Computed values

Compound & Symmetry & System & Method & Remark & Result & experiment \\
\hline
Ba2Mg2BiAsH2 & #11 & - & PBEsol & - & formation enthalpy -0.74 eV/atom & - \\
K2AuBr4 & #123 & - & r2SCAN+D3(BJ) & - & density of electronic states g(E) within roughly 0.4 eV on either side of the Fermi level 0.300 states/eV per atom & - \\
Mg3LaAl8 & #143 & neutral antisite magnesium on the aluminum sublattice (Mg_Al) (site 2 of 4), 36-atom cell, from the pure elements & WC & doubtful: it includes the strain energy of another functional's geometry & defect formation energy 0.44 eV & - \\
Pb7S2Se3Te2 & P-1 & I substituting for Se (site 1 of 2), 1 in 6 & PBEsol & - & calculated widest gap in the density of states around E_F 0.305 eV; calculated HOMO-LUMO gap 0.000 eV & - \\
cadmium sulphide & #160 & (11-20) facet, 10.3 Å film & GAM & - & calculated energy band gap 1.96 eV & bulk CdS (hexagonal, P63mc): band gap = 2.42 eV \\
BaIn4Ge2 & P42/mnm & - & PBEsol & - & density of electronic states g(E) within roughly 0.4 eV on either side of the Fermi level 0.468 states/eV per atom & - \\
fluorite-type PtSn2 & - & (110) facet, 9.1 Å film & HSE12s+SOC & - & E_vac − E_F 4.51 eV & - \\
K2SrNiN6O12 & #202 & neutral antisite strontium on the potassium sublattice (Sr_K), 44-atom cell & r2SCAN & - & average outward displacement of the defect's nearest neighbors -0.133 Å; maximum host-atom displacement Δr_max 0.280 Å & - \\
KZnP & #194 & (11-20) facet, 10.1 Å film & rVV10 & - & specific surface energy 0.65 J m-2 & - \\
Sc4SbS3 & #194 & neutral scandium-site vacancy (V_Sc) (next to 6 S), 48-atom cell, from the pure elements & PBEsol & - & defect formation energy 1.69 eV & - \\
Hf5S3Se5Te2 & P3m1 & - & r2SCAN+D3(BJ) & - & density of electronic states g(E) within roughly 0.4 eV on either side of the Fermi level 0.201 states/eV per atom & - \\
MgSc4In3 & #51 & tantalum at the scandium position (Ta_Sc) (site 2 of 2), 1 in 16 & r2SCAN & - & substitution energy E_sub 1.84 eV & - \\
Ge3Si2 & #141 & (001) facet, 20.9 Å film, hydrogen-capped & optPBE-vdW & - & calculated energy band gap 0.77 eV & Si0.4Ge0.6 (alloy, amorphous): optical gap = 1.41 eV (film, hydrogenated alloy) \\
Mg3In2Ga & Cmmm & (010) surface, 6.8 Å film & HSEsol & - & density of electronic states g(E) within roughly 0.2 eV on either side of the Fermi level 0.460 states/eV per atom & - \\
Zr6SiSb2 & #157 & neutral antisite antimony on the zirconium sublattice (Sb_Zr) (11-fold site), 27-atom cell & HSEsol & doubtful: the average over energy may be far from the value at the Fermi level itself, and can even change the other way & density of electronic states g(E) within roughly 0.4 eV on either side of the Fermi level 0.381 states/eV per atom & - \\
Si5C & #10 & neutral silicon-site vacancy (V_Si) (site 5 of 5), 48-atom cell, Si-rich & LDA & doubtful: it includes the strain energy of another functional's geometry & defect formation energy 1.29 eV & - \\
Ti4In & - & (010) film, about 8 Å thick ({001} on the underlying tetragonal axes), with Tl for the outermost In & r2SCAN & - & density of electronic states g(E) within roughly 0.2 eV on either side of the Fermi level 0.842 states/eV per atom; spin polarization ratio near the Fermi energy 24.63 %; largest local spin magnetic moment μ_spin 1.268 μB & - \\
CsCoC4O4 & #82 & neutral cobalt-site vacancy (V_Co), 40-atom cell & DD-PBE0 & - & calculated widest gap in the density of states around E_F 3.671 eV; calculated HOMO-LUMO gap 2.630 eV; total spin magnetic moment of the cell 1 μB; largest local spin magnetic moment μ_spin 0.041 μB & - \\
cesium hexabromouranate(IV) & #225 & - & AM05+U+SOC & - & net spin moment 0.16 μ_B/atom & - \\
MoWIn2O8 & #2 & - & HSE06 & - & largest local spin magnetic moment μ_spin 1.652 μB & - \\
Rb2Li2ThO4 & C2/m & - & LDA & - & average electronic part of the relative permittivity 3.474; long-wavelength index of refraction (isotropic average) 1.864 & - \\
Sr2Zn3Ga4Si & #115 & neutral interstitial silicon (Si_i), 30-atom cell, from the pure elements & HSE06 & doubtful: it includes the strain energy of another functional's geometry & defect formation energy 2.45 eV & - \\
Ga3PAs2 & C2/m & - & r2SCAN & - & volume 18.2 Å3/atom & - \\
TeSeO4 & #46 & - & MACE-MPA-0 (machine-learned potential) & - & volume 16.9 Å3/atom & TeSeO4 (P1): volume = 15.14 Å³/atom (diffraction) \\